Benchmark for NdRh2Ge2 (I4/mmm)

### Volume
| source | value | notes |
|---|---|---|
| MACE-MPA-0 (machine-learned potential) | 18.43 Å³/atom | calculated |
| PBE | 18.4 Å³/atom | calculated |
| r2SCAN | 18.07 Å³/atom | calculated |
| PBEsol | 17.72 Å³/atom | calculated |
| experiment | 17.87 Å³/atom | diffraction |

### Lattice constant c
| source | value | notes |
|---|---|---|
| PBEsol | 10.49 Å | calculated |
| experiment | 10.408 Å | CeAl2Ga2 type |
| experiment | 10.363 Å | diffraction |

### Lattice constant a
| source | value | notes |
|---|---|---|
| PBEsol | 4.111 Å | calculated |
| experiment | 4.153 Å | diffraction |

### Net moment
| source | value | notes |
|---|---|---|
| HSE06 | 0.759 μB/atom | calculated |
| PBEsol+SOC | 0.691 μB/atom | calculated |
| r2SCAN | 0.664 μB/atom | calculated |
| MS1 | 0.642 μB/atom | calculated |
| experiment | 0.518 μB | saturation moment per atom, in a saturating field, 4.2 K, extraction magnetometry |